CdBaOS (#186)
functional: HSE06
theoretical electronic band gap: 3.1 eV

Ba₂TeF₂ (#139)
functional: r2SCAN+rVV10
theoretical electronic band gap: 2.7 eV

α-tin selenide
functional: HSE06
theoretical electronic band gap: 1.2 eV
expt.: band gap = 0.89 eV (orthorhombic (GeS-type, Pnma), single crystal, 300 K, optical absorption)

KNbO3 (P4mm)
functional: r2SCANh
formation energy from the elements: -2.8 eV/atom
expt.: KNbO3 (orthorhombic perovskite, Amm2): formation enthalpy = -1336 kJ/mol (powder, 298 K, oxide melt solution calorimetry with thermochemical cycle)

ZnNa₂GeO₄ (#7)
functional: r²SCAN
V/N: 13 A^3/atom
expt.: volume = 13.26 Å³/atom (diffraction)

AlNaS₂ (#166), compare: structure
functional: PBEsol against the same structure
PBEsol total energy minus that of the lower structure in the attempt's report: -15 meV/atom

strontium metatantalate (SrTa₂O₆) (#193)
functional: r²SCAN
remark: without LO-TO splitting
ω_max(Γ): 768 cm⁻¹

SnLa₂Te₃ (#115)
functional: HSE06 with spin-orbit coupling
theoretical electronic band gap: 0.0 eV